Computed values

Crystal	Space group	Theory	Formation enthalpy [eV/atom]	observed
RuAgSn$_4$	I4/mcm	r2SCAN+rVV10	-0.1	-
PdP$_2$O$_6$	Pmna	DFT-r2SCAN	-1.9	-
Ta$_3$CoAl$_2$C	Fd-3m	DFT-r2SCAN	-0.6	-
Ti$_3$IrO	Cmcm	DFT-r2SCAN	-1.6	-
Hf$_4$GaC$_3$	P6$_3$/mmc	DFT-r2SCAN	-1.0	-
CaGa2Se4	I-4	r2SCAN+rVV10	-1.1	-
In$_3$AsS$_3$	Cm	HSEsol	-0.5	-
MgGeTeO$_6$	P-31c	DFT-r2SCAN	-1.8	-
Cu8GeS6	Pmn21	HSEsol	-0.3	formation enthalpy -425.9 kJ/mol (α, 298 K, EMF)
NdAuGa$_3$	I4mm	DFT-r2SCAN	-0.7	-
Ni$_8$Ru	I4/mmm	DFT (LDA)	0.1	-
Ta$_3$GaSi	Pmc2$_1$	DFT-r2SCAN	-0.5	-
MoMn$_3$B$_4$	Pm	DFT-r2SCAN	-0.5	-
Bi2Ge3O9	P63/m	HSEsol	-1.6	-
Zr$_2$Au	C2/m	DFT-r2SCAN	-0.5	-
C16 Zr$_2$Ni	I4/mcm	DFT-r2SCAN	-0.3	formation enthalpy -112 kJ/mol, or -0.386 eV/atom (powder, calorimetry)